Simulation summary

When VRu2Zn (space group P4/mmm) (-1.5% uniaxial strain along [110]) is calculated with DFT-HSE06, the mean atomic volume is 13.2 A^3/atom. When monoclinic CsBe₂Cl₅ (space group #5) is calculated with PET-OMat-S (machine-learned potential), the Hill-averaged shear modulus G_H is 7.39 GPa, the modulus of elasticity (Hill average) is 17.99 GPa, the Poisson's ratio from the Hill-averaged bulk and shear moduli is 0.216, the v_L (polycrystal) is 2.874 km/s, the transverse acoustic velocity v_T in polycrystalline form is 1.729 km/s and the elastic Debye temperature θ_D is 188.5 K. We ran DFT-HSE06 on hexagonal InPd (space group #194) and found that its theoretical E_g is 0.00 eV. When InPd (B2, Pm-3m) is measured, the band gap is 0 eV (a metal, no gap). When tetragonal NbSiAs (space group #129) (under biaxial strain of -1% in the (110) plane) is calculated with DFT-HSE06, the theoretical E_g is 0.00 eV. Measurements on unstrained NbSiAs (P4/nmm) find a band gap of 0 eV (a metal, no gap).